At the PET-MAD-S 1.6 (machine-learned potential) level, HfSnGe2O8 [Imm2, no. 44] shows a lowest optical phonon frequency at Γ (imaginary shown as negative) of 75.20 cm^-1, an average lattice thermal conductivity at 300 K of 10.18 W/m·K and a κl,avg (300 K, no isotope scattering) of 10.32 W/m·K. According to PBEsol, AuAg2In [Pmmm, no. 47] has an intrinsic resistivity at 300 K of 6 μΩ cm. According to MS0, MoRu5 [P-62m] has a computed band gap of 0.0 eV. According to PBEsol, K2PtP2 [Cmcm, no. 63] has a computed band gap of 0.5 eV. According to HSE06+BSE, Mg3Nb2O8 [C2/m] (-4.5% uniaxial strain along [001], other dimensions held) has an Eb (lowest direct exciton) of 1.634 eV, a spectral position of the lowest-energy bright exciton of 4.880 eV and a n_BSE(589 nm) of 1.973. At the PET-OMat-S (machine-learned potential) level, BaSi2 [P4332] (+2.4% biaxial strain in the (001) plane, other dimensions held) shows a lowest optical phonon frequency at Γ (imaginary shown as negative) of 49.15 cm^-1. According to AM05, CuAlO2 [Pna21] has a mean atomic volume of 11 Å^3/atom. When CuAlO2 (R-3m) is measured, the volume is 10.04 Å³/atom (diffraction). At the HSE06 level, BaO [P63/m] shows a computed band gap of 2.4 eV. When BaO (Fm-3m) is measured, the band gap is 4.2 eV (single crystal).